compound; symmetry; case; functional; computed minimum direct band gap [eV]; expt.
rhombohedral Rb4SeTe; R-3m, No. 166; biaxially strained by -3.6% in the (11-20) plane; evGW0@r2SCAN; 3.762; -
defect chalcopyrite zinc aluminum selenide; -; -; DFT-HSE06; 3.316; band gap 3.52 eV (at 13 K, by optical spectroscopy, on a single crystal)
trigonal Hf2TiO6; P-3m1, No. 164; -; rVV10; 2.223; -
tetragonal V4Rh4Ga2BiSb; I-4, No. 82; constrained to the Nb4Rh4Ga2BiSb lattice; DFT-HSE06; 1.219; -